First-principles data

With rSCAN, we obtain for tetragonal Hf2NbBi (P4/mmm, No. 123) a DOS within ~0.2 eV of EF of 0.594 states/eV per atom and a Fermi-surface average of vF of 4.612 10⁵ m/s.
Calculations on trigonal SnCdTe2 (P3m1, No. 156) with DFT-LDA yield a ΔHf of -0.12 eV per atom.
Experiment gives GaS (P63/mmc) a band gap of 2.53 eV (beta polytype, hexagonal, 300 K, photomodulated reflectance). With DSH, we obtain for β-gallium(II) sulfide (P6_3/mmc, No. 194) a theoretical band-gap energy of 2.95 eV.
With r2SCAN meta-GGA, we obtain for Ga2AlAs3 (F222) a DOS within ~0.4 eV of EF of 0.317 states/eV per atom and a maximum zone-centre vibrational frequency of the computational cell of 298.1 1/cm.
With DFT (PBEsol), we obtain for monoclinic KGeTaO5 (C2/c, No. 15) a theoretical band-gap energy of 3.30 eV.
Measurements on P (Cmce) at ambient pressure find a volume of 19.03 Å³/atom (293 K, diffraction). Calculations on rhombohedral phosphorus (P) (R-3m, No. 166) (at 4 GPa) with rVV10 yield a cell volume per atom of 21.1 Å^3/atom.
With HSE06 hybrid DFT, we obtain for HfNbO4 (I-4m2) (at 4 GPa) a theoretical band-gap energy of 0.00 eV.
With r2SCAN meta-GGA, we obtain for tetragonal BaRhCoP2 (I-4m2, No. 119) a lowest optical-branch frequency at the BZ center (negative for an imaginary mode) of 88.42 1/cm.
Calculations on cubic K6OTe2 (Fm-3m, No. 225) with r2SCAN+D3(BJ)-ATM yield a maximum zone-centre vibrational frequency of the computational cell of 343.1 1/cm.
Calculations on Zn3PtSn8 (Pm-3m) with SevenNet-l3i5 (machine-learned potential) (remark: without LO-TO splitting) yield a highest optical phonon frequency at Γ of 139 1/cm.
With HSE06 hybrid DFT, we obtain for AgZnAlS3 (Cm) (on the lattice of AgZnGaS3) a theoretical band-gap energy of 2.42 eV.
Calculations on tetragonal CdHgZn2Se4 (I-4, No. 82) with Stillinger-Weber (force field) yield a B0 of 59 GPa.